DFT results

Within r2SCAN+D3(BJ), HfH2S2 (C2/m) (on the lattice of HfH2Se2) is found to have a calculated band gap of 2.01 eV.
RbIn$_2$TiCl$_6$ (R3, #146) (under biaxial strain of +1.5% in the (0001) plane, other dimensions fixed) was studied in HSE06 (remark: doubtful: the run may have ended in a false, metastable or unconverged electronic or spin state), where its calculated band gap equals 0.00 eV.
Within PBEsol, Hf$_2$TiVO$_8$ (Pmm2, #25) (+1.6% uniaxial strain parallel to [010]) is found to have a calculated band gap of 0.00 eV.
CsYHgSe$_3$ (Cmcm, #63) (-0.75% uniaxial strain parallel to [010]) was studied in M08-HX, where its calculated band gap equals 4.64 eV. Measurements on unstrained CsYHgSe3 (Cmcm) find a band gap of 2.54 eV (single crystal, (001) face, single-crystal optical absorption).
Within LDA, In$_4$NP$_2$Sb (P3m1, #156) (ordering with P3m1 symmetry, 10% of pairs unlike) is found to have a calculated band gap of 0.00 eV.
Within HSE06, Sr$_3$Al$_2$Cd$_4$ (C2/m, #12) (lattice parameters set to Sr$_3$Al$_2$Sn$_4$ values) is found to have a calculated band gap of 0.00 eV.
hafnium triselenide (HfSe$_3$) (Cmcm, #63) was studied in HSE06+D3(BJ), where its calculated band gap equals 0.84 eV. As measured, HfSe3 (P21/m) has a band gap of 1.02 eV.
C$_{10}$H$_8$BrN$_3$O$_2$ (P2$_1$/m, #11) ((001) biaxial strain, ε = -1%) was studied in evGW@r2SCAN, where its calculated band gap equals 5.60 eV.
Within HSE06+D3, C$_{22}$H$_{16}$N$_2$ (P2$_1$/c, #14) is found to have a calculated band gap of 2.73 eV.
Within HSE06, Nb$_4$W$_2$CoPt (R$\bar{3}$m, #166) is found to have a calculated band gap of 0.00 eV.
Within vdW-DF-C09, In$_6$N$_4$PAs (P3m1, #156) (under an applied pressure of 2 GPa) is found to have a calculated band gap of 0.00 eV.
C$_8$H$_{10}$FNO (P$\bar{1}$, #2) was studied in r2SCAN+D3(BJ)-ATM, where its calculated band gap equals 3.20 eV.
Within GAM, ordered Mg$_{0.6}$Cd$_{0.2}$Hg$_{0.2}$Se$_{0.2}$Te$_{0.8}$ (Cm, #8) is found to have a calculated band gap of 0.95 eV.
AuCuO (P21/m) (-1% biaxial strain in the (100) plane) was studied in r²SCAN, where its calculated band gap equals 0.34 eV.
Within HSE06+D3, Te$_2$Se (R3m, #160) ((0001) biaxial strain, ε = +1.2%) is found to have a calculated band gap of 0.66 eV.
Within r²SCAN, In$_4$Ga$_2$P$_5$As (P3m1, #156) (+4.5% uniaxial strain parallel to [1$\bar{1}$00]) is found to have a calculated band gap of 0.23 eV.
Within M08-SO, CsFeO$_6$I (P312, #149) (under an applied pressure of 5 GPa) is found to have a calculated band gap of 6.03 eV.
Ge$_3$SeTe$_2$ (P3m1, #156) was studied in evGW0@r2SCAN, where its calculated band gap equals 0.59 eV.
Within HSE06, AgAu3Hg4S4 (P-1) (+1.5% biaxial strain in the (100) plane) is found to have a calculated band gap of 1.94 eV.
Co$_3$PdNi$_2$ (P2/m, #10) was studied in PBEsol, where its calculated band gap equals 0.00 eV.
Within HSE06+D3, C8H2Cl4O4 (C2/m) (at 1.5 GPa) is found to have a calculated band gap of 4.46 eV.
PbSrSn$_2$O$_6$ (P4/mmm, #123) (under an applied pressure of 6 GPa) was studied in PBEsol0, where its calculated band gap equals 4.20 eV.
Within HSE06, anosovite-type tantalum(V) nitride is found to have a calculated band gap of 2.22 eV.
Cs2Mg2KTlTe4 (Cm) (+3% shear strain between [100] and [010]) was studied in HSE06, where its calculated band gap equals 2.34 eV.